{"compound": "Li3Lu3ZnAg2", "space_group": "P-6", "method": "HSE06", "mean atomic volume [Å³ per atom]": 21.4}
{"compound": "CuAg2Mg", "space_group": "I4/mmm", "system": "biaxially strained by -2.4% in the (110) plane", "method": "LDA", "density of states within about 0.2 eV of the Fermi energy [states/eV per atom]": 0.285, "Fermi velocity averaged over the Fermi surface [10⁵ m/s]": 12.06, "total energy per atom referenced to zero strain [meV/atom]": 9.209, "average in-plane normal stress (+ tensile, − compressive) [GPa]": -4.254}
{"compound": "ZrKAsO5", "space_group": "C2/c", "method": "PBEsol", "remark": "without LO-TO splitting", "highest-frequency Γ mode without LO–TO splitting [cm-1]": 885}
{"compound": "Al3CuP2S2", "space_group": "P-4m2", "method": "PBEsol", "remark": "doubtful", "mean electronic dielectric constant ε∞": 7.650, "direction-averaged lattice contribution to the thermal conductivity at 300 K [W/m·K]": 11.73, "lattice contribution to the thermal conductivity normal to the c axis at 300 K [W/m·K]": 14.13, "κL along the c axis at 300 K [W/m·K]": 6.939, "isotropic average of the lattice thermal conductivity tensor at 300 K in the absence of isotopic disorder [W/m·K]": 11.78, "long-wavelength refractive index n∞ averaged over polarisation directions": 2.766}
{"compound": "clausthalite (lead selenide)", "system": "+4.5% shear deformation between [110] and [001]", "method": "rVV10", "total energy per atom referenced to zero strain [meV/atom]": 3.204, "shear stress τ [GPa]": 0.747}
{"compound": "Fe2CoPd3", "space_group": "P2/m", "method": "HSE06", "density of states within about 0.2 eV of the Fermi energy [states/eV per atom]": 0.278, "spin polarization near the Fermi level [%]": -33.08, "maximum site-projected spin moment [μB]": 3.547}
{"compound": "BiSbIn2O6", "space_group": "Pmn21", "system": "uniaxial strain ∥ [001]: -1%", "method": "r2SCAN", "total energy per atom referenced to zero strain [meV/atom]": 0.591, "stress along the uniaxial loading direction (positive for tension) [GPa]": -1.380}
{"compound": "LaMg3", "space_group": "Fm-3m", "method": "r2SCAN", "a [Å]": 7.501, "mass density [g cm⁻³]": 3.334, "⟨dNN⟩ [Å]": 3.248, "expt.": "a = 7.478 Å (D0_3)"}
{"compound": "SnGe3SeTe3", "space_group": "Pm", "system": "biaxially strained by -1.5% in the (001) plane", "method": "r2SCAN+rVV10", "remark": "doubtful: two programs disagree under rVV10", "distance from germanium to the furthest atom in its first coordination sphere [Å]": 2.804}
{"compound": "RuLaGe", "space_group": "P63/mmc", "method": "HSE06", "remark": "doubtful: it includes the strain energy of another functional's geometry", "formation enthalpy [eV atom⁻¹]": -0.63}
{"compound": "pyrophanite (manganese titanate)", "space_group": "R-3", "method": "MACE-MPA-0 (machine-learned potential)", "mean atomic volume [Å³ per atom]": 11.4, "expt.": "volume 10.89 Å³/atom (diffraction)"}
{"compound": "SnCuZr", "space_group": "P63mc", "system": "biaxially strained by +1% in the (0001) plane", "method": "r2SCAN", "strain perpendicular to the (0001) plane [%]": -0.853}
{"compound": "Al6As5N", "space_group": "P31m", "method": "AM05", "remark": "doubtful: it includes the strain energy of another functional's geometry", "excess enthalpy over a mechanical mixture of P63mc AlN and P63mc AlAs [meV/atom]": 105.0}
{"compound": "ordered ZrSe0.75S0.25", "space_group": "I4mm", "method": "PBEsol", "mean atomic volume [Å³ per atom]": 19.1}
{"compound": "SrRuNiO6", "space_group": "P312", "method": "HSE06", "remark": "doubtful: the run may have ended in a false, metastable or unconverged electronic or spin state", "calculated energy band gap [eV]": 0.00}
{"compound": "B2PAs", "space_group": "I-42d", "method": "HSE06", "calculated Eg^dir [eV]": 2.081}
{"compound": "Au2CaP", "space_group": "Cm", "method": "TM", "density of states within about 0.2 eV of the Fermi energy [states/eV per atom]": 0.437, "Fermi velocity averaged over the Fermi surface [10⁵ m/s]": 4.335}
{"compound": "Ru4NiCo", "space_group": "P4/mmm", "method": "PBEsol", "second-order elastic constant C33 [GPa]": 435.5, "second-order elastic constant C44 [GPa]": 211.4, "Poisson's ratio (Hill)": 0.258, "vL (polycrystal) [km s⁻¹]": 6.787, "vt (polycrystal) [km s⁻¹]": 3.876, "Debye temperature ΘD from the average sound velocity [K]": 554.3}
{"compound": "BiZnS2Cl", "space_group": "C2/m", "method": "WC", "electron band mass [mₑ]": 0.38}
{"compound": "Hf2MgN", "space_group": "C2/m", "method": "HISS", "calculated energy band gap [eV]": 0.00}
{"compound": "LaNiGa", "space_group": "P-6m2", "method": "MACE-MPA-0 (machine-learned potential)", "remark": "without LO-TO splitting", "highest-frequency Γ mode without LO–TO splitting [cm-1]": 160}
{"compound": "AlZn3", "space_group": "Pm-3m", "method": "rSCAN", "density of states within about 0.2 eV of the Fermi energy [states/eV per atom]": 0.284, "Fermi velocity averaged over the Fermi surface [10⁵ m/s]": 14.04}
{"compound": "delafossite YCuO2", "space_group": "R-3m", "system": "+2% biaxial strain in the (11-20) plane", "method": "AM05", "mean electronic dielectric constant ε∞": 4.874, "long-wavelength refractive index n∞ averaged over polarisation directions": 2.208}
{"compound": "Ga3Al2P3Sb2", "space_group": "Imm2", "system": "-2% biaxial strain in the (001) plane", "method": "HSE06", "calculated Eg^dir [eV]": 0.972}